[r2SCAN+SOC] (110) Pd5Ag surface in P4/mmm, 11.7-Å-thick slab: theoretical energy gap = 0.00 eV
[GW (G0W0 from r2SCAN)] CdSn5Te5S in Cm: theoretical energy gap = 0.43 eV
[HSE06] (11-20) SrCuAs surface in P-6m2, 10.4-Å-thick slab: theoretical energy gap = 0.61 eV
[HSE06] (110) half-Heusler LiMgN surface, 7.0-Å-thick slab: theoretical energy gap = 2.25 eV; vs experiment: bulk LiMgN (alloy, Fm-3m): band gap = 3.2 eV (photoacoustic spectroscopy)